Simulation summary

NaSrCoH6 (F-43m, cubic) by HSE06 → calculated direct band gap 4.483 eV
CdZn3O4 (P-4m2), -0.75% biaxial strain in the (001) plane by WC → calculated direct band gap 0.158 eV; vs experiment: CdZn3O4 (alloy, P63mc): band gap = 2.46 eV (film, near-band-edge luminescence)
Rb2ZrBr5Cl (I4mm, tetragonal) by DD-RSH-CAM → calculated direct band gap 5.492 eV
La3NbO7 (Pnma), -1.2% biaxial strain in the (100) plane by r²SCAN → calculated direct band gap 3.419 eV
Sn3Ge3Se5Te (P4mm, tetragonal), biaxial ε_∥ = +0.8%, (001) plane by GW (G0W0@r2SCAN) → calculated direct band gap 0.541 eV
double perovskite NaLa2TaO6, (001)-plane biaxial strain: -1.5%, cell clamped out of plane by HSE06 → calculated direct band gap 5.902 eV, energy relative to the unstrained structure 6.197 meV atom⁻¹, average in-plane stress (tensile positive) -4.501 GPa
FrAg2CuSe2 (C2/m, monoclinic) by HSE06 → calculated direct band gap 3.035 eV, Voigt–Reuss–Hill shear modulus 5.75 GPa, Hill-averaged Young's modulus 14.72 GPa, Poisson's ratio (Hill) 0.281, polycrystalline P-wave velocity 1.907 km s⁻¹, aggregate shear-wave velocity V_S 1.053 km s⁻¹
HfPt2S2Se4 (P3m1, trigonal), 1 GPa by HSE12s → calculated direct band gap 1.459 eV
carbon ditelluride (Pa-3, cubic) by DD-RSH-CAM → calculated direct band gap 2.751 eV
wurtzite zinc(II) oxide, +1.5% [11-20]/[1-100] shear strain by TPSSh → calculated direct band gap 1.702 eV; vs experiment: unstrained ZnO (wurtzite, P63mc): band gap = 3.37 eV (bulk)
C4H10F4SnS2 (P21/c) by SCAN0 → calculated direct band gap 6.650 eV
Mg2PN3 (Cmc21), +1.2% biaxial strain in the (100) plane by vdW-DF-C09 → calculated direct band gap 4.435 eV